Computed values

Within AM05, CoNi4Cu5 (space group P-6m2) (+1.5% biaxial strain in the (0001) plane) is found to have a D(E) averaged from about 0.2 eV below to about 0.2 eV above EF of 0.964 states/eV per atom, a spin polarization near the Fermi level of -26.98 % and a maximum site-projected spin moment of 1.613 μ_B.
Within LDA, L21 FeCo₂Ge (at a pressure of 2.5 GPa) (remark: doubtful) is found to have a D(E) averaged from about 0.2 eV below to about 0.2 eV above EF of 0.940 states/eV per atom and a spin polarization near the Fermi level of -55.88 %.
Within PET-OMAD-S (machine-learned potential), Ga₅AlN₆ (space group Cm) (biaxially strained by +1.6% in the (001) plane, cell otherwise fixed) is found to have a strain energy of 7.497 meV per atom and a mean in-plane stress σ∥ (positive = tensile) of 6.426 GPa.
Within PBEsol, Pt₂PdNiSi₄ (space group Pm) (at a pressure of 16 GPa) is found to have a D(E) averaged from about 0.2 eV below to about 0.2 eV above EF of 0.253 states/eV per atom.
Within PBEsol, AgZn3SbO6 (space group R-3c) is found to have a conduction-band effective mass of 0.25 m_0.
Within CHGNet 0.3.0 (machine-learned potential), MnRuO₃ (space group R3c) (biaxially strained by -2% in the (0001) plane) is found to have a mean atomic volume of 11 Å³/atom.
Within PBE+U, ZnBi₂MnO₆ (space group R3) is found to have a mean atomic volume of 13 Å³/atom.
A two-dimensional (2D) nanosheet of HfTaSe₂Te₂ (εxx = +4%, other strain components zero, x ∥ shortest lattice vector) was studied in PBEsol, where its mean distance to the closest neighbouring atom equals 2.677 Å, its vertical distance between the top and bottom atoms equals 3.380 Å, its shortest bond length from Se to its first coordination sphere equals 2.599 Å and its d_max from Se to its first coordination shell equals 2.646 Å.
Sc₃InN₄ (space group Pm-3m) (in the Sc₃TiN₄ lattice) was studied in r2SCAN (remark: without LO-TO splitting), where its highest Γ-point phonon frequency equals 610 1/cm.
Within RPBE, calcite calcium carbonate (at a pressure of 6 GPa) is found to have a mean atomic volume of 12 Å³/atom. Experimentally, CaCO3 (R-3c) at ambient pressure has a volume of 12.23 Å³/atom (298 K, diffraction).
Sc2GaN3 (space group P-3m1) (on the lattice of Sc2AlN3) was studied in MACE-MPA-0 (machine-learned potential), where its second-order elastic constant C44 equals 111.1 GPa, its Poisson's ratio νH in the Hill approximation equals 0.268, its longitudinal sound speed in the polycrystalline material equals 8.799 km/s, its shear sound speed (polycrystalline) equals 4.952 km/s and its elastic-constant Debye temperature TD equals 748.9 K.
Na₂Mn₂AsBi (space group P4mm) was studied in PBE, where its mean atomic volume equals 23 Å³/atom.
Within PBE0, Al₃P₂As (space group Cm) (remark: doubtful: it includes the strain energy of another functional's geometry) is found to have an E − E(Imm2 ordering) of 1.801 meV per atom.
Within PBE, ScFeGe (space group P-62m) is found to have a mean atomic volume of 16 Å³/atom.
Within PET-MAD-S 1.6 (machine-learned potential), NaLiBr₂ (space group P4/mmm) is found to have a formation energy per atom of -1.8 eV/atom.
Within PBEsol, InC (space group P6₃/mmc) (remark: without LO-TO splitting) is found to have a highest Γ-point phonon frequency of 494 1/cm.
Within PBEsol, δ-tungsten mononitride (space group P-6m2) (uniaxial [11-20] strain of +1.5%) is found to have a D(E) averaged from about 0.2 eV below to about 0.2 eV above EF of 0.489 states/eV per atom, an avg. Fermi velocity vF of 7.252 10⁵ m/s, a strain energy of 3.705 meV per atom and a tension-positive uniaxial stress of 8.154 GPa.
Within PBE, SrFCl (space group P4/nmm) (in the BaFCl lattice) is found to have a calculated VBM–CBM gap of 5.0 eV.
Within PBEsol, In2GaAlS6 (space group P-6m2) (at 1 GPa) (remark: doubtful) is found to have a directional harmonic mean hole mass ⟨1/mh*⟩⁻¹ of 0.792 m_0.
2H delafossite copper(I) gallium oxide (biaxially strained by +0.8% in the (0001) plane) was studied in MACE-MPA-0+D3(BJ) (machine-learned potential), where its lowest zone-center optical phonon frequency (negative if imaginary) equals 45.83 1/cm.
Within PBE+D3, β-trisilicon tetranitride (biaxially strained by -1.5% in the (0001) plane) is found to have a calculated VBM–CBM gap of 3.9 eV. In experiments on unstrained Si3N4 (amorphous), the band gap is 5.0 eV (298 K).
Within rev-vdW-DF2, SiPI (space group P3m1) is found to have a D(E) averaged from about 0.2 eV below to about 0.2 eV above EF of 0.305 states/eV per atom and an avg. Fermi velocity vF of 3.451 10⁵ m/s.
WSiC2 (space group P3m1) (at 4 GPa) was studied in PET-OMat-S (machine-learned potential), where its mean atomic volume equals 11 Å³/atom.
A two-dimensional (2D) nanosheet of LiAlBr₄ (lithium aluminum tetrabromide) was studied in HSE06, where its calculated smallest direct gap equals 4.412 eV.
BaCuF₄ (space group Cmc2₁) (biaxially strained by +1.5% in the (001) plane) was studied in MACE-MPA-0+D3(BJ) (machine-learned potential), where its mean atomic volume equals 15 Å³/atom. In the lab, unstrained BaCuF4 (Cmc21) shows a volume of 14.46 Å³/atom (diffraction).
BaPbNb2O6 (space group Fm-3m) was studied in vdW-DF-cx, where its formation energy per atom equals -2.7 eV/atom.
Within SCAN, cubic rhenium(VI) oxide (remark: doubtful) is found to have a D(E) averaged from about 0.2 eV below to about 0.2 eV above EF of 0.212 states/eV per atom.
Within PET-MAD-S 1.6 (machine-learned potential), Co₂PAs (space group Pmc2₁) (biaxially strained by -2.4% in the (001) plane) is found to have a mean atomic volume of 12 Å³/atom.
Within AM05, CdZnSe₂ (space group P-4m2) (biaxially strained by +1% in the (001) plane) is found to have a conduction-band effective mass of 0.07 m_0.
Within LDA, GaVGe₂ (space group P3m1) (remark: doubtful: it includes the strain energy of another functional's geometry) is found to have a formation energy per atom of 0.3 eV/atom.
Within r2SCAN, InGa₂As₂Sb (space group Imm2) (biaxially strained by -2% in the (001) plane) is found to have a mean atomic volume of 26 Å³/atom.
Within r2SCAN, YLu₃Ni₄Sb₄ (space group P-43m) (at a pressure of 12 GPa) is found to have a calculated smallest direct gap of 0.380 eV.